Simulation summary

When MgVRu2 (space group P4/mmm) is calculated with PET-OMat-S (machine-learned potential), the formation enthalpy is -0.20 eV/atom.
When monoclinic As2 B1 In4 P1 Sb2 (space group No. 8) (under biaxial strain of -0.8% in the (001) plane) is calculated with r²SCAN (remark: doubtful: the gap is so narrow that the bands may be crossed or inverted), the calculated bandgap is 0.06 eV.
Measurements on F6 Ni1 Sn1 (R-3) find a volume of 13.18 Å³/atom (diffraction). We ran r2SCAN+rVV10 on rhombohedral F6 Ni1 Sn1 (space group No. 148) and found that its V/N is 12.3 Å³/atom.
When Y2ScInN4 (space group Cmmm) (-1% uniaxial strain along [010]) is calculated with SevenNet-l3i5 (machine-learned potential), the lowest ω_opt(Γ) (< 0 if imaginary) is 103.6 cm^-1.
When orthorhombic Ag3 Au2 La4 Zn3 (space group No. 42) is calculated with rev-vdW-DF2, the N(E) within ~0.4 eV of E_F is 0.788 states/eV per atom.
We ran LDA on cubic Au1 Cu4 La1 (space group No. 216) and found that its formation enthalpy is -0.26 eV/atom.
We ran r²SCAN on cubic Cu2 Si1 Ti1 (space group No. 216) (remark: without LO-TO splitting) and found that its ω_max(Γ) is 317 cm^-1.
When rhombohedral C2 Cs1 Ga1 S6 (space group No. 148) is calculated with r²SCAN (remark: without LO-TO splitting), the ω_max(Γ) is 900 cm^-1.
When tetragonal Ir4 Mg3 Nb1 (space group No. 123) is calculated with r²SCAN, the N(E) within ~0.2 eV of E_F is 0.215 states/eV per atom.
When ZnRhF6 (space group R-3) (+1.6% biaxial strain in the (0001) plane) is calculated with r²SCAN, the maximum local spin moment is 0.642 μ_B, the total energy per atom referenced to zero strain is 0.781 meV/atom and the mean in-plane stress (negative in compression) is 0.621 GPa.
When WV2C3 (space group Cm) is calculated with GGA-PBEsol, the lowest ω_opt(Γ) (< 0 if imaginary) is 189.1 cm^-1, the electron-phonon coupling constant λ is 0.860 and the electronic MFP λ_e (T = 300 K) is 1.875 nm.
We ran PET-MAD-S 1.6 (machine-learned potential) on trigonal As1 Ca1 Mg2 P1 (space group No. 164) (2/2 superlattice) and found that its incompressibility is 54 GPa.
We ran GGA-PBEsol on monoclinic O7 Pb2 Sn1 Zr1 (space group No. 5) and found that its formation enthalpy is -1.58 eV/atom.
We ran HSE12+SOC on rhombohedral B2 In5 P1 Sb6 (space group No. 160) and found that its calculated bandgap is 0.00 eV.
When tetragonal F1 Nb1 O3 Rb2 (space group No. 107) is calculated with r²SCAN (remark: doubtful: two programs disagree under PBEsol), the lowest ω_opt(Γ) (< 0 if imaginary) is -88.60 cm^-1.
We ran r²SCAN on Ba2SrCa7Zn2 (space group I4mm) (on the lattice of Ba2SrCa7Mg2) and found that its lowest ω_opt(Γ) (< 0 if imaginary) is 38.78 cm^-1.
When orthorhombic Au1 Ta1 (space group No. 67) is calculated with mBEEF, the formation enthalpy is -0.14 eV/atom.
When orthorhombic Cd1 Mg1 Se2 Te4 Zn4 (space group No. 21) (+2.4% shear, axes [100] and [010]) is calculated with GGA-PBEsol (remark: doubtful), the mean electronic dielectric constant ε_∞ is 8.035 and the orientationally averaged refractive index in the long-wavelength limit is 2.834.
When tetragonal Al2 Si1 (space group No. 129) (lattice fixed to that of Mg2Si) is calculated with HSE12s, the N(E) within ~0.2 eV of E_F is 0.414 states/eV per atom.
When rhombohedral Co1 Ni1 Sn4 (space group No. 166) is calculated with BEEF-vdW, the formation enthalpy is -0.09 eV/atom.
We ran HISS on tetragonal Sb1 Y2 (space group No. 129) and found that its N(E) within ~0.2 eV of E_F is 0.628 states/eV per atom, its VRH shear modulus G is 42.48 GPa, its E_VRH is 105.0 GPa, its C11 is 106.8 GPa, its C12 is 46.55 GPa and its C13 is 32.89 GPa.
When orthorhombic Ba4 Ge1 O8 Si1 (space group No. 31) is calculated with GGA-PBEsol (remark: doubtful: the cell and its end members may not have kept one structure), the Ba2SiO4–Ba2GeO4 mixing energy (Pnma endmembers as reference) is 3.156 meV/atom.
When tetragonal Ag1 Ca1 Si2 Zn1 (space group No. 119) (under biaxial strain of +3% in the (001) plane) is calculated with LDA, the N(E) within ~0.2 eV of E_F is 0.226 states/eV per atom and the mean in-plane stress (negative in compression) is 4.278 GPa.
We ran HSE on tetragonal Ge1 Si1 (space group No. 95) (under uniaxial strain of +2.4% in the [001] direction, other dimensions fixed) and found that its calculated lowest direct bandgap is 1.030 eV.